Computed values

Compound; Space group; System; measured; Method; Remark; Theoretical E_g^dir [eV]
YGaN2; P-4m2; -; -; HSE06@PBE; -; 2.971
baddeleyite-type TiO2; -; -; TiO2 (anatase, I41/amd): smallest direct gap 3.98 eV (experiment quoted from earlier work); HSE06; -; 3.950
ordered Mg0.5Hg0.5S; P-4m2; (001) biaxial strain, ε = -2.4%; -; HSE06@PBE; -; 2.122
ScBiO3; P63/mmc; -; -; B3LYP; -; 3.292
ordered MoS0.25Se1.75; Pm; (001) in-plane biaxial strain of +1.5%, no out-of-plane cell relaxation; -; GFN1-xTB (tight binding); doubtful: it relaxed to a cell whose proportions differ from the given one's by over 8%; 0.950
BeZnO2; P3m1; -1.5% [1-100] uniaxial strain; -; PBE; -; 2.103
Cs2ClBr; P4/mmm; -3% biaxial strain in the (001) plane; -; HSE06; -; 6.345
ordered In0.5Ga0.5P; P3m1; +3.6% shear deformation between [1-100] and [11-20]; unstrained In0.5Ga0.5P (alloy, F-43m): band gap 1.9 eV (298 K, direct, random alloy (disordered Ga/In)); GW (G0W0@PBEsol); -; 1.224
baddeleyite-type HfO2; -; +5.4% shear deformation between [001] and [010]; unstrained HfO2 (monoclinic, P21/c): smallest direct gap 5.61 eV (powder, 300 K, diffuse reflectance); PBE0@PBE; -; 6.714
Sn2SSe3; -; sheet; -; PBEsol; -; 0.869
InP; -; (001) biaxial strain, ε = -2%; unstrained InP (F-43m): band gap 1.35 eV (300 K); HSE06; -; 1.367
GeSi5; P3m1; -; -; RPBE; -; 1.335
ordered AlP0.5As0.5; R3m; (0001) biaxial strain, ε = -1.5%; -; GLLB-SC; -; 3.132
AgI; P63mc; relaxed from P63mc; AgI (wurtzite, P63mc): band gap 2.8 eV (300 K); r2SCAN; -; 1.824
InGaSSe; -; freestanding sheet; -; PBEsol; -; 2.053
epsilon-FeSi; P213; at 4 GPa; FeSi (cubic FeSi (B20), P213) at ambient pressure: smallest direct gap 0.07 eV (single crystal, 7 K, spectroscopic ellipsometry); GW (G0W0@PBE); doubtful: the step to a band edge, which was taken from another method's bands, may not hold here; 0.210
Pb2SeTe; R-3m; +2% biaxial strain in the (0001) plane, other dimensions held; unstrained PbSe0.5Te0.5 (alloy, Fm-3m): band gap 0.3 eV (300 K, optical gap); LDA; -; 0.491
MgInAlO4; R3m; +1.6% biaxial strain in the (0001) plane; -; WC; -; 2.626
Cu2InAlO4; C2/m; (001) in-plane biaxial strain of +1%, no out-of-plane cell relaxation; -; HSE06; -; 2.510
Al8AsPSb6; Amm2; +1.8% shear deformation between [001] and [100]; -; HSE06; -; 1.409
Sc3InO6; R3; -; -; r2SCAN; -; 4.434
ordered Hf0.5Zr0.5O2; Pc; pressure: 7.5 GPa; -; HSE03; -; 5.606
CdI2-type MgBr2; P-3m1; +1% biaxial strain in the (0001) plane, other dimensions held; unstrained MgBr2 (P-3m1): band gap 8.2 eV; WC; -; 4.149
B6N5P; P-62m; -; -; HSE06@PBE; -; 1.886
PbGeTi2O6; P4/mmm; -; -; HSE06; -; 3.017
WCrS2Se2; P3m1; (0001) biaxial strain, ε = -2%; -; HSE06; -; 1.168
Li8S3O; Pm-3m; (001) biaxial strain, ε = +0.75%; -; PBEsol+D3(BJ); -; 2.965
hieratite (K2SiF6); -; -; optical gap 9.6 eV (powder, 7.3 K, exciton peak in synchrotron VUV luminescence excitation spectrum); HSE06@PBE; -; 9.424
SnS2; -; freestanding sheet; -; HSEsol; -; 2.580
Ta3VO10; Pm; (001) biaxial strain, ε = +3.6%; -; LDA; -; 1.473
AlB7N8; P-6m2; -; -; vdW-DF2; -; 2.780
SnGe2SiO8; C2/m; +1% biaxial strain in the (001) plane, other dimensions held; -; r2SCAN; -; 2.401